Calculated properties

1. cubic Ca3Os4Ge4 (space group I-43m, #217): r²SCAN volume per atom 19.9 A^3/atom
2. orthorhombic Ba2YCu3O7: r²SCAN+rVV10 volume per atom 13.1 A^3/atom [observed: volume 13.24 Å³/atom (diffraction)]
3. orthorhombic LiSc6Ir5 (space group Immm, #71): r²SCAN volume per atom 16.8 A^3/atom
4. tetragonal MgAgSb (space group I-4c2, #120): r²SCAN volume per atom 22.4 A^3/atom [observed: volume 22.27 Å³/atom (diffraction)]
5. trigonal CaCd2As2 (space group P-3m1, #164): r²SCAN volume per atom 24.2 A^3/atom [observed: volume 23.99 Å³/atom (diffraction)]
6. monoclinic Ga2Te3 (space group Cc, #9): r²SCAN+rVV10 volume per atom 31.3 A^3/atom
7. triclinic Ba13Nb14O42 (space group P-1, #2): HSE06 volume per atom 13.7 A^3/atom
8. trigonal SrSiTeO6 (space group P312, #149): HSE06+D3 volume per atom 12.5 A^3/atom